We ran rVV10 on BaSrPb2Br8 (P-1) and found that its energy of formation is -1.79 eV per atom.

When Sn3ZnO4 (Amm2) is calculated with MACE-MPA-0+D3(BJ) (machine-learned potential), the volume is 18.0 Å³ per atom.

When Bi2Se2IBr (Pm) is calculated with rVV10 (remark: without LO-TO splitting), the top optical phonon is 166 cm⁻¹.

When Sc6SbAs2Se3 (C2/m) is calculated with r2SCAN, the density of states within about 0.4 eV of the Fermi level is 0.439 states/eV per atom.

We ran WC on dilithium peroxide (LiO) (C2/m) and found that its calculated band gap is 2.46 eV. As measured, LiO (P63/mmc) has an optical gap of 3.0 eV (powder, 295 K, UV/Vis diffuse reflectance).

We ran PBEsol on In2AsSb (Pmm2) and found that its bulk modulus is 48 GPa.

We ran LDA on La2InCuSi2 (P-6m2) and found that its energy of formation is -0.56 eV per atom.

When InGa2P2As (I-4m2) (at 2 GPa) is calculated with vdW-DF3-opt2, the calculated band gap is 0.72 eV.